Calculated properties

Formula; Symmetry; Case; Functional; Theoretical band gap [eV]; experimental value
VWAs₂Cl₂; P-6m2; -; GGA-PBE; 0.0; -
scheelite-type lutetium orthovanadate; I4₁/a; -; HSE; 4.1; LuVO4 (I41/amd): band gap = 3.76 eV (optical absorption)
SnGeSb₂S₅; R3m; -; LDA; 0.0; -
TaCrS₄; Cmmm; +1.5% uniaxial strain along [010], other dimensions held; GGA-PBE; 0.0; -
tungsten triselenide (WSe₃); P-42₁m; -; GGA-PBE; 0.0; -
MoWN₂; P3m1; +2% biaxial strain in the (10-10) plane; revPBE; 0.0; -
Ta₈CN₇; Pm; +3% uniaxial strain along [100], other dimensions held; r²SCAN; 0.0; -
In₆TeS₂Se₃; -; 2D sheet, +2.4% biaxial strain in its plane; HSE06@PBE; 1.7; -